Simulation summary

When chalcopyrite BeSnAs2 is calculated with DFT (PBEsol), the calculated minimum direct energy gap is 0.803 eV. When SrFI (P4/nmm) is calculated with SCAN, the calculated minimum direct energy gap is 5.056 eV. When Ba3SSe2 (Immm) (keeping the Sr3SSe2 lattice) is calculated with HSE06 hybrid DFT, the calculated minimum direct energy gap is 2.474 eV. When RbCdBiF6 (P312) is calculated with r²SCANh, the calculated minimum direct energy gap is 5.983 eV. When Ga5PAs3Sb (Imm2) (keeping the Al5PAs3Sb lattice) is calculated with r²SCAN0, the calculated minimum direct energy gap is 1.913 eV. When CsRb2As (Fm-3m) is calculated with PBEsol+D3(BJ), the calculated minimum direct energy gap is 1.224 eV. When Bi3SbS3Te3 (Pm) is calculated with HSE06+D3(BJ), the calculated minimum direct energy gap is 0.828 eV. When CdGa4Sb4Te (R3m) is calculated with HSE06 hybrid DFT, the calculated minimum direct energy gap is 0.675 eV. When CdGa4Sb4Te (alloy, F-43m) is measured, the band gap is 0.8 eV (300 K, handbook value). We ran BLYP on ScB3N4 (P-4m2) (on the lattice of AlB3N4) and found that its calculated minimum direct energy gap is 1.465 eV. We ran HSE06 hybrid DFT on AuCuF6 (R-3) (shear strain of +4.5% between the [0001] and [11-20] directions) (remark: doubtful) and found that its calculated minimum direct energy gap is 0.753 eV. We ran HISS on InAlS2 (Cm) and found that its calculated minimum direct energy gap is 1.632 eV. We ran HSE06 hybrid DFT on Li3AgCl4 (R3m) (biaxial ε_∥ = +2%, (0001) plane) and found that its calculated minimum direct energy gap is 4.209 eV.